{"formula": "Al2 As7 B1 Ga4", "sg": "R3m", "xc": "WC", "calculated band gap [eV]": 0.2}
{"formula": "FeCoSi2 (iron cobalt silicide)", "sg": "P4/mmm", "xc": "MACE-MPA-0 (machine-learned potential)", "formation energy [eV atom⁻¹]": -0.5}
{"formula": "Sc-Pd-Zn compound ScPd2Zn3", "sg": "P6/mmm", "xc": "WC", "density of electronic states g(E) within roughly 0.2 eV on either side of the Fermi level [states/eV per atom]": 0.579}
{"formula": "Ag2 Mg1 S4 Si1", "sg": "I-42m", "case": "at 2 GPa", "xc": "LDA", "lowest zone-center optical phonon frequency (negative if imaginary) [cm-1]": 46.75, "mean high-frequency relative permittivity": 6.358, "mean long-wavelength refractive index": 2.522, "refractive index difference n_e − n_o": 0.141}
{"formula": "AlGa3N3Sb", "sg": "Cm", "xc": "PBEsol", "density of electronic states g(E) within roughly 0.2 eV on either side of the Fermi level [states/eV per atom]": 0.180}
{"formula": "ceria (CeO2)", "sg": "Fm-3m", "case": "-1.5% biaxial strain in the (110) plane", "xc": "r²SCAN", "static dielectric constant κ": 27, "lab value": "unstrained CeO2 (Fm-3m): static permittivity = 23 (microwave dielectric resonator)"}
{"formula": "Ag1 Cd1 Cu1 Pb1 Se4", "sg": "I-4", "xc": "optB88-vdW", "calculated band gap [eV]": 0.0}
{"formula": "1T-TiSe2", "xc": "LDA", "density of electronic states g(E) within roughly 0.4 eV on either side of the Fermi level [states/eV per atom]": 0.377}
{"formula": "F1 H2 Na3", "sg": "Immm", "xc": "PBE0-1/3+SOC", "lowest zone-center optical phonon frequency (negative if imaginary) [cm-1]": 148.5}
{"formula": "TiIrGe (titanium iridium germanide)", "sg": "P-6m2", "case": "-1.5% uniaxial strain along [0001]", "xc": "PBEsol", "remark": "without LO-TO splitting", "highest-frequency Γ mode without LO–TO splitting [cm-1]": 265}
{"formula": "Y3In", "sg": "P4/mmm", "xc": "PBEsol", "formation energy [eV atom⁻¹]": -0.3}
{"formula": "PtPdIn", "sg": "C2/m", "case": "+1.8% shear strain between [010] and [001]", "xc": "r²SCAN", "average nearest-neighbor distance [angstrom]": 2.758, "min. Pd–1NN distance [angstrom]": 2.733, "first-shell Pd bond distance (max.) [angstrom]": 3.056}
{"formula": "MgZnGeS4", "sg": "I-4", "case": "on the lattice of CdZnGeS4", "xc": "r²SCAN", "calculated direct gap E_g,dir [eV]": 2.826}
{"formula": "A15 V3Ga", "sg": "Pm-3n", "xc": "AM05", "V/N [A^3/atom]": 13}
{"formula": "ordered Mg0.4Zn0.6", "sg": "R-3m", "xc": "r²SCAN", "density of electronic states g(E) within roughly 0.2 eV on either side of the Fermi level [states/eV per atom]": 0.355}
{"formula": "Ta3W5", "sg": "Im-3m", "xc": "HSE06", "remark": "doubtful: it includes the strain energy of another functional's geometry", "formation energy [eV atom⁻¹]": -0.1}
{"formula": "ZrMoSe3Te", "sg": "P3m1", "xc": "vdW-DF-cx", "V/N [A^3/atom]": 23}
{"formula": "Ag-Rh compound Ag3Rh", "sg": "P6_3/mmc", "xc": "AM05", "remark": "doubtful: the average over energy may be far from the value at the Fermi level itself, and can even change the other way", "density of electronic states g(E) within roughly 0.2 eV on either side of the Fermi level [states/eV per atom]": 0.876}
{"formula": "Al1 S1 Te1", "sg": "Cmcm", "case": "at 4.5 GPa", "xc": "HSE06", "V/N [A^3/atom]": 21}
{"formula": "Mo3 Se2 Te6 Zr1", "sg": "P3m1", "xc": "HSE06", "calculated band gap [eV]": 0.0}
{"formula": "Ti-Rh-Ni compound Ti3RhNi2", "sg": "P4/mmm", "xc": "HSE12s", "remark": "doubtful: the k-mesh, or the interpolation on it, may be too coarse", "lowest zone-center optical phonon frequency (negative if imaginary) [cm-1]": 67.40}
{"formula": "AgCd2InO4 (silver cadmium indium oxide)", "sg": "I-42m", "case": "on the lattice of AgZn2InO4", "xc": "PBEsol", "lowest zone-center optical phonon frequency (negative if imaginary) [cm-1]": -91.90}
{"formula": "ordered Al0.5Ga0.5N", "sg": "R3m", "xc": "PET-OMAD-S+D3(BJ) (machine-learned potential)", "V/N [A^3/atom]": 11}
{"formula": "La2NiZn", "sg": "Amm2", "case": "+3% biaxial strain in the (001) plane", "xc": "PET-OMat-S (machine-learned potential)", "V/N [A^3/atom]": 26}
{"formula": "In6 S2 Se2 Te5", "sg": "C2/m", "case": "on the lattice of Sb6S2Se2Te5", "xc": "r2SCAN+D3(BJ)", "calculated band gap [eV]": 0.0}
{"formula": "Ge2 Sr1 Te3", "sg": "P-3m1", "case": "on the lattice of SrSn2Te3", "xc": "rev-vdW-DF2", "calculated direct gap E_g,dir [eV]": 0.872}
{"formula": "O8 Se1 Te3", "sg": "C2", "case": "at 2 GPa", "xc": "HSE06", "lowest zone-center optical phonon frequency (negative if imaginary) [cm-1]": 38.60}
{"formula": "Cu2SnGeO6", "sg": "Pmm2", "xc": "HSE06+D3(BJ)", "remark": "not the ground state", "calculated band gap [eV]": 2.5}
{"formula": "HfAlC2 (hafnium aluminum carbide)", "sg": "P4/mmm", "case": "+2.4% uniaxial strain along [001]", "xc": "r²SCAN", "a-axis lattice constant [angstrom]": 3.184, "lattice constant c [angstrom]": 4.564, "density [g/cm^3]": 8.235, "average nearest-neighbor distance [angstrom]": 2.252, "min. C–1NN distance [angstrom]": 2.252, "first-shell C bond distance (max.) [angstrom]": 2.282}
{"formula": "Li3 Se2 Ta1 Te2", "sg": "Cmm2", "xc": "LAK", "remark": "doubtful: it includes the strain energy of another functional's geometry", "formation energy [eV atom⁻¹]": -1.0}
{"formula": "ordered Mg0.5Cd0.25Zn0.25Te", "sg": "P-4m2", "case": "+3% biaxial strain in the (110) plane, other dimensions held", "xc": "r²SCAN", "average nearest-neighbor distance [angstrom]": 2.810, "min. Mg–1NN distance [angstrom]": 2.844, "first-shell Mg bond distance (max.) [angstrom]": 2.851}
{"formula": "CuGaCl4", "sg": "I-4", "case": "+1% biaxial strain in the (001) plane", "xc": "MACE-MPA-0 (machine-learned potential)", "remark": "doubtful: it relaxed to a cell whose proportions differ from the given one's by over 8%", "strain energy E_s [meV per atom]": 0.120, "avg. in-plane stress (+ = tension) [GPa]": 0.065}